- Na3Cu3P2Se7S (space group P1): HSEsol computed band gap 2.09 eV
- HfTa4Nb5(101) surface (space group P4/mmm), t_film = 9.7 Å: HISS computed band gap 0.00 eV
- HfV6Ge6 (space group P6/mmm): HISS computed band gap 0.00 eV
- ZrMoCr2C2 (space group P4mm): PBEsol computed band gap 0.00 eV
- Cu5Al2Si (space group I4/mmm): TASK computed band gap 0.00 eV
- LiMnF4(110) surface (space group P21/c), t_film = 8.5 Å: HISS computed band gap 5.25 eV
- WRu4Al3 (space group I4/mmm): PBEsol computed band gap 0.00 eV
- ordered In0.8Al0.2As0.4Sb0.6(100) surface (space group Imm2), t_film = 8.9 Å: HSE06 computed band gap 1.29 eV
- ZrPd3(100) surface (space group I4/mmm), t_film = 7.9 Å: HSE06 computed band gap 0.00 eV
- MgHfZn, thin film exposing the (100) face, ≈8 Å thick, Mg → Cd substitution at the outermost Mg sites: HSE12s computed band gap 0.00 eV
- MgSnGeO3 (space group Cm): r²SCANh computed band gap 2.67 eV
- HgAlSCl (space group P3m1), (11-20) surface, 3.6 Å film: r²SCAN computed band gap 2.63 eV
- ordered Mg0.4Zn0.6S0.2Se0.8 (space group Imm2): PBEsol computed band gap 1.68 eV
- YAuSi (space group P-6m2): HSE06 computed band gap 0.00 eV
- AgAu3Sn (space group C2/c), (010) surface, 14.8 Å film: optB88-vdW computed band gap 0.00 eV
- GaAl3As2Sb2 (space group P3m1), (11-20) surface, 10.4 Å film: LDA computed band gap 1.01 eV
- ZrOsAs(10-10) surface (space group P-62m), t_film = 5.7 Å: HSE06 computed band gap 0.00 eV [measured: bulk ZrOsAs (C22 (Fe2P type), P-62m): band gap = 0 eV (a metal, no gap)]
- Zr2AuGe2(100) surface (space group P4/mbm), t_film = 6.8 Å: MS1 computed band gap 0.00 eV
- Ru2CoCuAl4 (space group P4mm): HISS computed band gap 0.00 eV
- PtAg3 (space group C2/m), (010) surface, 8.5 Å film: HSE06 computed band gap 0.00 eV
- Ge2Si10H3, sheet, with F for the outermost H: HSE06 computed band gap 1.14 eV
- ScPdAu4 (space group C2/m): HSE12s computed band gap 0.00 eV
- VMo3B4 (space group Pm): BEEF-vdW computed band gap 0.00 eV
- rock-salt scandium monosulphide (space group Fm-3m): HSE06 computed band gap 0.00 eV [measured: band gap = 0 eV (a metal, no gap)]